According to PET-MAD-S 1.6+D3(BJ) (machine-learned potential), monoclinic BiSbTe5 (space group Cm) (under uniaxial strain of -3% in the [010] direction, other dimensions fixed) has a wavenumber of the lowest-lying optical phonon at the Brillouin zone centre (negative if imaginary) of 38.62 1/cm.
At the DFT (PBEsol) level, HfPb2GeO8 (space group Cmm2) (remark: without LO-TO splitting) shows a top zone-centre optical mode of 732 1/cm.
At the DFT (r2SCAN) level, RaPbSO6 (space group P312) shows a heat of formation of -1.40 eV atom⁻¹.
At the DFT (PBEsol) level, FeB2 (space group R-3m) (remark: without LO-TO splitting) shows a top zone-centre optical mode of 918 1/cm.
At the DFT (PBEsol) level, cubic MgLa3O (space group Pm-3m) (remark: without LO-TO splitting) shows a top zone-centre optical mode of 342 1/cm.
At the PBEsol+D3 level, trigonal Mg2Al2S3Te2 (space group P-3m1) shows an electron effective mass of 0.34 m_e.
According to vdW-DF2, rhombohedral Ca2Ir3Si (space group R-3m) has a V/N of 18.9 Å3/atom.
According to r2SCAN+SOC, tetragonal WSi (space group P4/nmm) has a calculated energy gap of 0.00 eV.
At the DFT (LDA) level, Nb3VSe10 (space group P1) shows a density of electronic states g(E) within roughly 0.4 eV on either side of the Fermi level of 0.539 states/eV per atom.
According to hybrid DFT (HSE06), monoclinic Na3TaSeS3 (space group Cm) has an electron effective mass of 1.01 m_e.
At the DFT (r2SCAN) level, L12 Mn3Pt (remark: doubtful: the cells may differ in a second way, such as a distortion that only some of them made, so their differences needn't come from the stated change; without LO-TO splitting) shows a top zone-centre optical mode of 271 1/cm.
At the DFT (r2SCAN) level, Na2TiTeO6 (space group R-3) shows an electron effective mass of 0.60 m_e.
According to HSE03, ZrGa2-type TiAl2 (biaxially strained by -3% in the (100) plane) has a density of electronic states g(E) within roughly 0.2 eV on either side of the Fermi level of 0.318 states/eV per atom, an E(ε) − E(0) of 23.02 meV/atom and an average in-plane stress (tensile positive) of -8.331 GPa.
At the DFT (PBEsol) level, Nb6PdGa (space group Pm-3) shows a heat of formation of -0.19 eV atom⁻¹.
At the r2SCAN+rVV10 level, orthorhombic BiSbSe3 (space group Pmn21) shows a heat of formation of -0.35 eV atom⁻¹.
At the DFT (PBEsol) level, tetragonal Hf3Zn2Ga (space group P4/mmm) shows a K_0 of 121 GPa.
According to DFT (PBEsol), tetragonal Sc3Ag2Zn (space group P4/mmm) has a K_0 of 89 GPa.
At the DFT (PBEsol) level, tetragonal scheelite BiVO4 (space group I41/a) (+1% uniaxial strain along [001]) shows a V/N of 12.6 Å3/atom. Experiment gives unstrained BiVO4 (Pbcn) a volume of 13.51 Å³/atom (diffraction).
At the r2SCAN+rVV10 level, tetragonal Ta4WCr (space group P4/mmm) shows a density of electronic states g(E) within roughly 0.2 eV on either side of the Fermi level of 1.017 states/eV per atom.
At the DFT (r2SCAN) level, tetragonal TiPd2 (space group I4/mmm) (under uniaxial strain of +1% in the [100] direction) shows a density of electronic states g(E) within roughly 0.2 eV on either side of the Fermi level of 0.601 states/eV per atom, a mean carrier speed at the Fermi energy of 3.440 10⁵ m/s and an axial stress under uniaxial loading (tensile positive) of -2.376 GPa.
At the DFT (PBEsol) level, tetragonal BaO2 (under uniaxial strain of +1.5% in the [001] direction, other dimensions fixed) (remark: without LO-TO splitting) shows a top zone-centre optical mode of 908 1/cm. Experiment gives unstrained BaO2 (I4/mmm) a highest zone-centre phonon of 843 cm⁻¹ (powder, Raman).
At the rMS-RPBEl level, hexagonal Ru6ZnGaSn4 (space group P6/mmm) shows a density of electronic states g(E) within roughly 0.4 eV on either side of the Fermi level of 0.905 states/eV per atom, a spin polarization near the Fermi level of -18.60 % and a maximum atom-resolved spin moment of 0.892 μB.
According to hybrid DFT (HSE06), Li5PS (space group P4/mmm) has a calculated min. direct gap of 2.869 eV.
At the optB88-vdW level, BaSrRhGe (space group R3m) shows a V/N of 34.3 Å3/atom.